Simulation summary

[PET-MAD-S 1.6 (machine-learned potential)] Mg₃CuZn₂CdSi₂ in Amm2, no. 38: lowest optical phonon frequency at Γ (imaginary shown as negative) = 88.69 cm⁻¹
[PET-OMAD-S (machine-learned potential)] Pd₃Au₂Sn₃ in R3̄m, no. 166: elastic tensor component C44 = 46.20 GPa, polycrystalline Poisson's ratio ν (Hill average) = 0.398, polycrystalline P-wave velocity = 3.474 km s⁻¹, polycrystalline transverse sound velocity = 1.430 km s⁻¹, Debye temperature (elastic) = 183.4 K
[r²SCAN] PbCdTeSe in P4/mmm, no. 123: volume per atom = 29.2 Å^3/atom
[HSE12] AsOF in P21, -0.5% biaxial strain in the (010) plane: theoretical Eg = 5.40 eV
[r²SCAN+D3(BJ)] TaNb₃S₅Te₃ in P3m1, no. 156: electronic density of states near the Fermi level (within about 0.4 eV) = 0.663 states/eV per atom
[PET-OMat-S (machine-learned potential)] Mg₄Se₂STe in I4̄2m, no. 121: lowest optical phonon frequency at Γ (imaginary shown as negative) = 70.14 cm⁻¹
[r²SCAN] Ca₂HfTiO₆ in I4/m, no. 87, at 1.5 GPa (remark: doubtful): electron effective mass m* = 1.06 mₑ
[PBEsol+DMFT] Co₂Pt₂NiAl in C2/m, no. 12: largest paramagnetic-state d-shell local moment at long times = 0.991 Bohr magnetons, largest unscreened (instantaneous) d-shell local moment = 1.653 Bohr magnetons, quasiparticle mass renormalization = 2.318
[OFR2] Cu3Au-type Ni₃Sn, +0.5% biaxial strain in the (001) plane: volume per atom = 12.5 Å^3/atom; vs expt.: unstrained Ni3Sn (Pm-3m): volume 13.03 Å³/atom (diffraction)
[PBEsol+DMFT] NbW₂Pt₂Al₄ in C222, no. 21, at 8 GPa: theoretical Eg = 0.00 eV
[PBEsol] Mn₂Co₄AlSi in R3̄m, no. 166 (remark: without LO-TO splitting): highest phonon wavenumber at q = 0 (without LO–TO splitting) = 364 cm⁻¹
[SevenNet-0 (machine-learned potential)] Ba₅Sb₂OSe in P4/mmm, no. 123: B0 = 29 GPa
[LDA] MgIn₂HfO₆ in R3̄, no. 148, on the lattice of MgLa2HfO6: theoretical direct gap Eg,dir = 1.702 eV
[r²SCAN+D3(BJ)] HfTiVTe₆ in P3m1, no. 156: electronic density of states near the Fermi level (within about 0.2 eV) = 0.505 states/eV per atom, spin polarization ratio near the Fermi energy = 45.77 %, maximum local spin moment = 1.700 Bohr magnetons
[PBEsol] UFe2P2 in P4/nmm, +1% biaxial strain in the (001) plane: total magnetic moment per atom = 0.05 μB per atom
[HSE03] LiVPO₅ in C2/m, no. 12: theoretical Eg = 2.63 eV
[r²SCAN-L] Cd6SnS3Se4 in Cm, +2% biaxial strain in the (001) plane: electronic density of states near the Fermi level (within about 0.4 eV) = 0.057 states/eV per atom
[PBEsol] Ag₂CuIn₂ in C2/m, no. 12: average of the 12 shortest interatomic distances from the Ag site = 2.958 angstrom
[HSE06+D3] Hf₃Pt₂S₇Se₃ in P3m1, no. 156: density = 7.005 g/cm³, ⟨dNN⟩ = 2.502 angstrom, lattice parameter a = 3.614 angstrom, unit cell dimension c = 29.07 angstrom, average of the 6 shortest interatomic distances from the Hf site = 2.566 angstrom
[PBEsol] CoIr₂Si₄ in C2/m, no. 12: total magnetic moment per atom = 0.05 μB per atom
[HSE06] Ni₄AgSe₈ in F4̄3m, no. 216: theoretical Eg = 0.00 eV
[HSE06] LuPt₂Ge₂ in I4/mmm, no. 139: electronic density of states near the Fermi level (within about 0.4 eV) = 0.390 states/eV per atom
[PBEsol] tetragonal calcium titanium trioxide perovskite, +1.5% shear strain between [100] and [001]: E_strain = 0.872 meV atom⁻¹, tangential stress = 1.664 GPa
[PBEsol] HfFe₂O in Cmmm, no. 65, spins up-up-down: ⟨dNN⟩ = 2.092 angstrom
[MACE-MPA-0 (machine-learned potential)] Ba₂PtF₆ in I4/mmm, no. 139: volume per atom = 17.1 Å^3/atom
[HSE06] Al₄N₃P in Cm, no. 8, on the lattice of Ga4N3P: strong optical absorption onset E_onset at 10 μm⁻¹ = 4.376 eV, reflectivity at 589 nm = 17.78 %, real part of the complex refractive index at 589 nm = 2.458, absorption index k at 589 nm = 0.011, real part of the complex refractive index at 193 nm = 2.862, absorption index k at 193 nm = 1.449
[MACE-MPA-0 (machine-learned potential)] RbNaO₆ in C2/m, no. 12 (remark: doubtful: it relaxed to a cell whose proportions differ from the given one's by over 8%): heat of formation = -0.81 eV per atom
[HSE06] MnNiTe₂O₈ in P3̄m1, no. 164 (remark: doubtful: the run may have ended in a false, metastable or unconverged electronic or spin state): total magnetic moment per atom = 0.25 μB per atom
[LDA] niobium oxydiiodide (NbOI₂) in C2/m, no. 12: theoretical direct gap Eg,dir = 0.539 eV
[HSE06] CdTl4P4Se in R3m, +2.4% uniaxial strain along [1-100]: theoretical Eg = 0.00 eV
[PET-OMat-S (machine-learned potential)] MnCu₂Pt₂Pd₄ in Imm2, no. 44: lowest optical phonon frequency at Γ (imaginary shown as negative) = 83.89 cm⁻¹
[PBEsol] Cs₂CuAuI₆ in I4/mmm, no. 139 (remark: doubtful: two programs disagree under PBEsol): electron effective mass m* = 0.31 mₑ